First-principles data

[r2SCAN] Ir5 W1 (space group Cmmm, No. 65) (remark: doubtful: it includes the strain energy of another functional's geometry): formation energy = -0.2 eV per atom
[MACE-MPA-0 (machine-learned potential)] Ge1 Ni1 Pd1 Pt2 Si1 (space group P3m1, No. 156), 3/3 superlattice: formation energy = -0.5 eV per atom
[PBEsol] Mn6 O1 (space group P-31m, No. 162): formation energy = -0.3 eV per atom
[PET-OMat-S (machine-learned potential)] Fe3Al (space group Fm-3m): formation energy = -0.2 eV per atom [lab value: formation enthalpy = -78 kJ/mol (assessed experimental data)]
[HSE06] Pd1 Ta2 (space group I4/mcm, No. 140) (remark: doubtful: it includes the strain energy of another functional's geometry): formation energy = -0.1 eV per atom
[PBEsol] Al1 Fe1 La2 O6 (space group Fm-3m, No. 225), 1/1 superlattice (remark: doubtful: the run may have ended in a false, metastable or unconverged electronic or spin state): formation energy = -2.9 eV per atom
[PET-MAD-S 1.6 (machine-learned potential)] As1 Ba1 Li1 (space group Cmcm, No. 63): formation energy = -1.0 eV per atom
[rev-vdW-DF2] S1 Se6 Te1 Zr4 (space group Pm, No. 6): formation energy = -1.3 eV per atom
[MACE-MPA-0 (machine-learned potential)] Nb5Cr (space group Cmmm): formation energy = 0.0 eV per atom
[MACE-MPA-0 (machine-learned potential)] Cr2 Nb5 V5 (space group Pmma, No. 51), 2/2 superlattice: formation energy = 0.0 eV per atom
[LDA] Sc4Au2ZnAl (space group R-3m) (remark: doubtful: it includes the strain energy of another functional's geometry): formation energy = -0.6 eV per atom
[MACE-MPA-0 (machine-learned potential)] Co1 Mo1 Ti2 (space group P4/mmm, No. 123): formation energy = -0.3 eV per atom
[PBEsol+D3(BJ)] Al2 B1 P1 Sb2 (space group Imm2, No. 44) (remark: doubtful: it includes the strain energy of another functional's geometry): formation energy = 0.1 eV per atom
[r2SCAN+D3(BJ)-ATM] Ta2 V1 (space group P4/mmm, No. 123): formation energy = 0.0 eV per atom
[r2SCAN] As1 Ga2 In2 P2 Sb1 (space group C2, No. 5), 3/3 superlattice: formation energy = -0.3 eV per atom
[LDA] Ge1 Sn1 Y2 (space group C2/m, No. 12), 2/2 superlattice (remark: doubtful: it includes the strain energy of another functional's geometry): formation energy = -0.9 eV per atom